Calculated properties

* Ga2TeS (R3m), at 1 GPa: rev-vdW-DF2 calculated min. direct gap 0.511 eV
* Ba1 In2 O4 (Fd-3m), under 3 GPa: DSH calculated min. direct gap 4.565 eV; vs expt.: Ba1 In2 O4 (monoclinic, P21/c) at ambient pressure: band gap 2.8 eV (powder, diffuse reflectance)
* ordered ZnS0.5Se0.5 (R3m), +2% isotropic strain within the (0001) plane: optB88-vdW calculated min. direct gap 1.335 eV
* B1 Te1 (R-3m): PBEsol+D3(BJ) calculated min. direct gap 2.436 eV
* Ga2 Mg1 O4 (Cmcm): r2SCAN0 calculated min. direct gap 6.104 eV
* Al2 Ga1 N4 Sc1 (Pmm2): DFT-r2SCAN calculated min. direct gap 3.122 eV
* YTiNO2 (I212121): DFT-PBEsol calculated min. direct gap 1.619 eV
* Li1 O6 Sc2 Ta1 (R3), +1.5% isotropic strain within the (0001) plane: DFT-HSE06 calculated min. direct gap 5.974 eV, E(ε) − E(0) 5.320 meV atom⁻¹, avg. in-plane stress (+ = tension) 4.825 GPa
* ordered Mg0.75Zn0.25O (Cmmm), under 2 GPa: DFT-HSE06 calculated min. direct gap 5.434 eV
* CaB2SiO6 (R-3), +2% biaxial strain in the (11-20) plane, other dimensions held: RS-DDH calculated min. direct gap 9.433 eV
* Ca2 Cl5 Rb1 (Immm), under +3.6% shear between [010] and [100]: WC calculated min. direct gap 4.730 eV
* Au1 Cl1 Cs2 (Cmcm), -1.2% isotropic strain within the (001) plane: DFT-HSE06 calculated min. direct gap 1.137 eV, E(ε) − E(0) 0.753 meV atom⁻¹, avg. in-plane stress (+ = tension) -0.238 GPa
* Br1 H2 I3 Tl2 (Fmm2), +1% (001) biaxial strain, out-of-plane dimension fixed: LAK calculated min. direct gap 2.770 eV
* Au1 C4 Cs3 N4 (R3c): GW (G0W0 from r2SCAN) calculated min. direct gap 6.343 eV
* Al1 Ir1 Mg1 Ti1 (F-43m), +0.8% isotropic strain within the (001) plane: r2SCAN0 calculated min. direct gap 2.663 eV
* ordered InAs0.4Sb0.6 (Imm2), -4.5% isotropic strain within the (001) plane: HISS calculated min. direct gap 0.449 eV, E(ε) − E(0) 34.69 meV atom⁻¹, avg. in-plane stress (+ = tension) -4.105 GPa; vs expt.: unstrained InAs0.4Sb0.6 (alloy, F-43m): optical gap 0.1 eV (298 K, approximate composition of gap minimum; may be raised by Moss-Burstein shift, optical absorption)